Calculated properties

Q: What does GGA-PBE give for TaTi$_{2}$NiSi$_{4}$ [Pm]?
A: The V/N is 14 Å^3/atom.

Task: estimate the MACE-MPA-0 (machine-learned potential) result for SrCuN [P6$_{3}$/mmc].
Answer: V/N 15 Å^3/atom
As measured, SrCuN (Pnma) has a volume of 17.92 Å³/atom (diffraction).

Task: estimate the GGA-PBEsol result for TaNbO$_{5}$ [Pmc2$_{1}$] (-1.5% biaxial strain in the (001) plane).
Answer: V/N 17 Å^3/atom

Q: What does GW (G₀W₀@PBE) give for rock-salt rubidium bromide (at 2 GPa)?
A: The theoretical band-gap energy is 6.9 eV.
Experimentally, RbBr (Fm-3m) at ambient pressure has a band gap of 7.2 eV.

Task: estimate the MACE-MPA-0 (machine-learned potential) result for Sn2Ge3S5 [C2/m].
Answer: minimum optical phonon frequency ω$_{min}$ at the Γ point (imaginary modes negative) -66.45 cm^-1

Task: estimate the LDA result for MnNbAs$_{2}$ [P$\bar{3}$m1].
Answer: magnetization M 0.5 μB/atom

Q: What does GGA-PBEsol give for Nd2CoO4 [Fmmm] (remark: not the ground state)?
A: The electronic density of states near the Fermi level (within about 0.4 eV) is 1.763 states/eV per atom and the maximum spin magnetic moment on a single atom is 2.931 μ_B.

Q: What does AM05 give for BiTiO$_{3}$ [R3m]?
A: The electronic density of states near the Fermi level (within about 0.2 eV) is 0.630 states/eV per atom.

Task: estimate the GGA-PBEsol result for ordered Ge$_{0.2}$Si$_{0.8}$C [P3m1] (+1% biaxial strain in the (0001) plane).
Answer: lattice constant a 3.140 Å, c-axis lattice parameter 12.70 Å, calculated density 3.752 g/cm3, mean nearest-neighbour distance 1.898 Å, minimum first-shell coordination distance d$_{min}$ of C 1.887 Å and maximum distance from C to its first-shell neighbors 1.990 Å

Q: What does PET-OMat-S (machine-learned potential) give for HfWN2 [P3m1]?
A: The minimum optical phonon frequency ω$_{min}$ at the Γ point (imaginary modes negative) is 92.46 cm^-1.

Task: estimate the rigid-ion Morse (force field) result for rutile stannic oxide.
Answer: total energy with respect to the P6422 structure -521.2 meV/atom

Task: estimate the GGA-PBE result for ordered SrZr$_{0.5}$Ti$_{0.5}$O$_{3}$ [I4/m] (+3% biaxial strain in the (110) plane).
Answer: strain energy per atom 23.28 meV/atom and mean in-plane normal stress in the tension-positive convention 9.037 GPa